First-principles data

orthorhombic CaSnO3 | HSE06+D3 | calculated lowest direct bandgap: 4.59 eV
Zn3As2 [#137], on the r2SCAN structure | DD-RSH-CAM | calculated lowest direct bandgap: 0.76 eV; vs expt.: Zn3As2 (I41/acd): band gap = 1.0 eV
NbFeSb [#216] | RPBE | calculated lowest direct bandgap: 1.13 eV
Na2Ga2GeS6 [#43] | DFT-HSE06 | calculated lowest direct bandgap: 3.86 eV; vs expt.: band gap = 3.1 eV
In2Te3 [#44], on the r2SCAN+rVV10 structure | QSGW | calculated lowest direct bandgap: 1.40 eV; vs expt.: In2Te3 (F-43m): smallest direct gap = 1.14 eV (298 K)
cubic RbBH4 [#216] | HSEsol | calculated lowest direct bandgap: 7.28 eV
CsBiGeS4 [#14], on the r2SCAN+rVV10 structure | DD-r2SCANH with spin-orbit coupling | calculated lowest direct bandgap: 2.81 eV
strontianite (SrCO3) [Pnma] | DFT-r2SCAN | calculated lowest direct bandgap: 5.16 eV
vacancy-ordered double perovskite Rb2TeBr6 [#225], on the r2SCAN+rVV10 structure | HISS | calculated lowest direct bandgap: 2.96 eV
2H-MoSe2 [P63/mmc], on the r2SCAN+rVV10 structure | CAM-B3LYP | calculated lowest direct bandgap: 4.08 eV; vs expt.: smallest direct gap = 1.57 eV (300 K, A exciton transition energy, exciton binding not added)
otavite (CdCO3) [#167] | revPBE | calculated lowest direct bandgap: 3.52 eV
InVO4 [Cmcm] | vdW-DF-cx | calculated lowest direct bandgap: 3.07 eV
CaMg2Bi2 [P-3m1] | r2SCANh | calculated lowest direct bandgap: 1.48 eV
orthorhombic LaScO3 [Pnma], on the r2SCAN structure | G0W0 from r2SCAN | calculated lowest direct bandgap: 6.94 eV; vs expt.: band gap = 6.0 eV (onset of optical conductivity)
Ba3Sr2Ti5O15 [C2/m] | PBE0 | calculated lowest direct bandgap: 4.16 eV; vs expt.: Ba0.6Sr0.4TiO3 (alloy, Pm-3m): smallest direct gap = 3.55 eV (film, optical transmission)
alpha-SnS [#62] | HSEsol | calculated lowest direct bandgap: 1.32 eV; vs expt.: smallest direct gap = 1.3 eV (orthorhombic, bulk)
orthorhombic KClO4 | DFT-HSE06 | calculated lowest direct bandgap: 7.95 eV; vs expt.: band gap = 6.0 eV (approximate value)
CsSmGeSe4 [P212121], on the r2SCAN+rVV10 structure | mTASK (remark: 4f levels left out) | calculated lowest direct bandgap: 2.87 eV; vs expt.: band gap = 2.2 eV
AgAsSe2 [R-3m] | DFT-HSE06 | calculated lowest direct bandgap: 1.18 eV; vs expt.: AgAsSe2 (rocksalt (B1), Fm-3m): band gap = 0.9 eV
AgIO3 [#29] | SCAN | calculated lowest direct bandgap: 2.65 eV; vs expt.: band gap = 3.4 eV (approximate value)
rhodochrosite (MnCO3) [R-3c] | r2SCAN+D3 (remark: D3 may have made this false) | calculated lowest direct bandgap: 3.46 eV
pyrochlore La2Hf2O7 | HSE06+D3 | calculated lowest direct bandgap: 5.95 eV
Zn3P2S8 [#118], on the r2SCAN structure | B3LYP | calculated lowest direct bandgap: 3.88 eV; vs expt.: band gap = 3.12 eV (optical)
zincblende MgS, on the r2SCAN structure | G0W0 from r2SCAN | calculated lowest direct bandgap: 5.55 eV